r²SCAN gives Y₂Lu₄O₉ (space group C2/m, #12) a r2SCAN starting-point direct band gap of 4.45 eV.
r²SCAN gives TiPbGeO₅ (space group Fmmm, #69) a r2SCAN starting-point direct band gap of 3.37 eV.
r²SCAN gives β-gallium monoselenide (space group P6₃/mmc, #194) a r2SCAN starting-point direct band gap of 1.50 eV. Experiment gives it a smallest direct gap of 1.97 eV (powder, diffuse reflectance).
r²SCAN gives Zn2SiS4 (space group Pmn21) a r2SCAN starting-point direct band gap of 3.63 eV.